Simulation summary

r2SCAN+U predicts that double perovskite CaFeTi2O6 (remark: the magnetic order is undecided) has a largest atomic moment of 3.42 μB, a magnetisation of 0.44 T and a lead of parallel spins over the best other order of 0.0 meV per magnetic atom. r2SCAN meta-GGA predicts that Mn5Fe2H13 (space group R3m) has a largest atomic moment of 3.96 μB, a magnetisation of 0.00 T, a size of the spin polarisation at Fermi level of 0.00 % and a lead of parallel spins over the best other order of -176 meV per magnetic atom. r2SCANh gives Cu3GeO4 (space group P2/m) (remark: the magnetic order is undecided) a largest atomic moment of 0.71 μB, a magnetisation of 0.00 T and a lead of parallel spins over the best other order of 0.0 meV per magnetic atom. r2SCAN+U gives Ti2WO6 (space group P-31m) a largest atomic moment of 0.94 μB, a magnetisation of 0.24 T and a lead of parallel spins over the best other order of 2 meV per magnetic atom. r2SCAN meta-GGA predicts that Ru2MnGe (space group Fm-3m) has a largest atomic moment of 3.37 μB, a magnetisation of 0.00 T, a size of the spin polarisation at Fermi level of 0.00 % and a lead of parallel spins over the best other order of -77 meV per magnetic atom. Experiment gives it an ordered moment of 3.8 μB (for Mn, neutron diffraction). r2SCAN+U gives Na6Cu3MnTi2O12 (space group C2/m) a largest atomic moment of 2.68 μB, a magnetisation of 0.00 T and a lead of parallel spins over the best other order of -23.8 meV per magnetic atom. r2SCAN meta-GGA predicts that Co4Mn19S14 (space group P-4m2) has a largest atomic moment of 4.15 μB, a magnetisation of 0.38 T, a size of the spin polarisation at Fermi level of 54 % and a lead of parallel spins over the best other order of -119 meV per magnetic atom. r2SCAN+U predicts that Pr2CoTiO6 (space group P21/c) (remark: 4f moments left out) has a largest atomic moment of 2.60 μB, a magnetisation of 0.00 T and a lead of parallel spins over the best other order of -4 meV per magnetic atom. r2SCAN+U predicts that Ce3Be3Cr2O12 (space group Ia-3d) has a largest atomic moment of 2.38 μB, a magnetisation of 0.33 T and a lead of parallel spins over the best other order of 4 meV per magnetic atom. r2SCAN meta-GGA predicts that AgNi4F12 (space group Pnnn) (remark: the magnetic order is undecided) has a largest atomic moment of 1.57 μB and a magnetisation of 0.06 T. r2SCAN meta-GGA gives Eu2AgInAs2H2 (space group P-4m2) a largest atomic moment of 6.64 μB, a magnetisation of 1.07 T and a lead of parallel spins over the best other order of 6 meV per magnetic atom. r2SCAN+U predicts that TiNbO4 (space group Pc) (remark: the magnetic order is undecided) has a largest atomic moment of 0.67 μB and a lead of parallel spins over the best other order of 0.0 meV per magnetic atom. r2SCAN meta-GGA gives NaCl-type manganese mononitride a largest atomic moment of 3.30 μB, a magnetisation of 0.00 T, a size of the spin polarisation at Fermi level of 0.00 % and a lead of parallel spins over the best other order of -121 meV per magnetic atom. As measured, MnN (θ, tetragonally distorted rocksalt, I4/mmm) has an ordered moment of 3.3 μB (for Mn, 298 K, neutron powder diffraction). r2SCAN meta-GGA gives MgFe2As2 (space group P-4m2) a largest atomic moment of 2.97 μB, a magnetisation of 0.00 T and a lead of parallel spins over the best other order of -233 meV per magnetic atom. r2SCAN+U gives V2O3F (space group Cmcm) a largest atomic moment of 1.46 μB, a magnetisation of 0.55 T and a lead of parallel spins over the best other order of 5 meV per magnetic atom. r2SCAN meta-GGA gives CsNb3Se3 (space group P21/m) a largest atomic moment of 0.06 μB and a size of the spin polarisation at Fermi level of 0.00 %. r2SCAN meta-GGA predicts that FeCo4Ir (space group P4/mmm) has a largest atomic moment of 3.03 μB, a magnetisation of 1.92 T, a size of the spin polarisation at Fermi level of 61 % and a lead of parallel spins over the best other order of 43 meV per magnetic atom. r2SCAN meta-GGA predicts that Ba3Ir2O9 (space group R3m) (remark: the magnetic order is undecided) has a largest atomic moment of 0.98 μB and a magnetisation of 0.00 T. r2SCAN meta-GGA predicts that Mn2Pd5Sn (space group Pbam) has a largest atomic moment of 4.24 μB, a magnetisation of 0.00 T, a size of the spin polarisation at Fermi level of 0.00 % and a lead of parallel spins over the best other order of -5 meV per magnetic atom. r2SCAN meta-GGA gives V4PtAu5N2 (space group P-6m2) (remark: the magnetic order is undecided) a largest atomic moment of 0.70 μB, a magnetisation of 0.00 T, a size of the spin polarisation at Fermi level of 0.00 % and a lead of parallel spins over the best other order of -7 meV per magnetic atom. r2SCAN+U predicts that CuPt2SnO7 (space group P-1) has a largest atomic moment of 0.68 μB, a magnetisation of 0.00 T and a lead of parallel spins over the best other order of -4 meV per magnetic atom. r2SCAN meta-GGA predicts that LiGd3W3SiO16 (space group P-4) (remark: the magnetic order is undecided) has a largest atomic moment of 6.88 μB, a magnetisation of 0.27 T and a lead of parallel spins over the best other order of -1 meV per magnetic atom. r2SCAN meta-GGA gives TiV2O6 (space group P42/mnm) (remark: the magnetic order is undecided) a largest atomic moment of 0.82 μB, a magnetisation of 0.26 T and a lead of parallel spins over the best other order of 2 meV per magnetic atom. r2SCAN+rVV10 predicts that Hg2Ta3Se6 (space group P3m1) (remark: the magnetic order is undecided) has a largest atomic moment of 0.39 μB, a magnetisation of 0.08 T, a size of the spin polarisation at Fermi level of 26 % and a lead of parallel spins over the best other order of -1 meV per magnetic atom. r2SCAN meta-GGA predicts that ScMnPd2 (space group P4/mmm) has a largest atomic moment of 4.23 μB, a magnetisation of 0.00 T, a size of the spin polarisation at Fermi level of 0.00 % and a lead of parallel spins over the best other order of -15 meV per magnetic atom. r2SCAN meta-GGA predicts that SrCa2 (space group Fd-3m) has a largest atomic moment of 0.05 μB, a magnetisation of 0.00 T, a size of the spin polarisation at Fermi level of 0.00 % and a lead of parallel spins over the best other order of -21 meV per magnetic atom. r2SCAN meta-GGA predicts that Ba3PbMn3O10 (space group Cmc21) has a largest atomic moment of 2.42 μB, a magnetisation of 0.00 T and a lead of parallel spins over the best other order of -24 meV per magnetic atom. r2SCAN meta-GGA predicts that YFeCoSi2 (space group I-4m2) has a largest atomic moment of 0.80 μB, a magnetisation of 0.04 T and a size of the spin polarisation at Fermi level of 11 %. r2SCAN meta-GGA predicts that AgBi2Cu3O7 (space group P2/m) (remark: the magnetic order is undecided) has a largest atomic moment of 0.51 μB, a magnetisation of 0.05 T and a size of the spin polarisation at Fermi level of 46 %. r2SCAN+U gives Sr2CuTaO6 (space group I4/m) a largest atomic moment of 1.03 μB, a magnetisation of 0.00 T and a lead of parallel spins over the best other order of -85.5 meV per magnetic atom. r2SCAN+U gives PdRh3Mo2O12 (space group Cmm2) a largest atomic moment of 0.65 μB, a magnetisation of 0.06 T, a size of the spin polarisation at Fermi level of 81 % and a lead of parallel spins over the best other order of -21 meV per magnetic atom. r2SCAN+U predicts that Gd2CrTaO7 (space group Imma) (remark: the magnetic order is undecided) has a largest atomic moment of 6.85 μB, a magnetisation of 0.86 T and a lead of parallel spins over the best other order of -1 meV per magnetic atom.